## orthorhombic TaLu2ScO7 in Cmcm
DFT (r2SCAN) results
average electron effective mass: 1.08 mₑ

## hexagonal BaKAs in P-62m, fixed KBaSb cell
DFT-PBEsol results
average electron effective mass: 0.10 mₑ

## monoclinic C6H4BrNO in P2_1/c
r2SCAN+D3(BJ)-ATM results
remark: doubtful
average electron effective mass: 5.77 mₑ

## LiVPtZn in F-43m
DFT (r2SCAN) results
remark: doubtful: the gap is so narrow that the bands may be inverted
average electron effective mass: 0.39 mₑ

## AgReO4 in I41cd
r2SCAN+D3(BJ) results
remark: doubtful
average electron effective mass: 4.19 mₑ

## tetragonal Ta2O5 in I4/mmm
DFT-PBEsol results
average electron effective mass: 0.51 mₑ

## zincblende CdSe, +1.6% biaxial strain parallel to (110)
HSE12s results
average electron effective mass: 0.12 mₑ
experiment: CdSe (F-43m): electron mass 0.119 m_e (film, doped, 10.5 nm, 4.2 K, cyclotron resonance)

## orthorhombic Pt3Ti3Ge2Si in Imm2, +1.6% biaxial strain parallel to (001)
DFT-PBEsol results
remark: doubtful
average electron effective mass: 0.51 mₑ

## orthorhombic CdMg3RbP3 in Pmm2, fixed CsMg3CdP3 cell
DFT (r2SCAN) results
average electron effective mass: 0.40 mₑ

## LiNa2VSe4 in I-42m
DFT (r2SCAN) results
average electron effective mass: 1.28 mₑ

## triclinic C12H24N2Te2 in P-1
r2SCAN+D3(BJ)-ATM+SOC results
average electron effective mass: 2.80 mₑ

## monoclinic C2H12Ga2N2 in P2_1/c, pressure: 2 GPa
TM results
average electron effective mass: 1.43 mₑ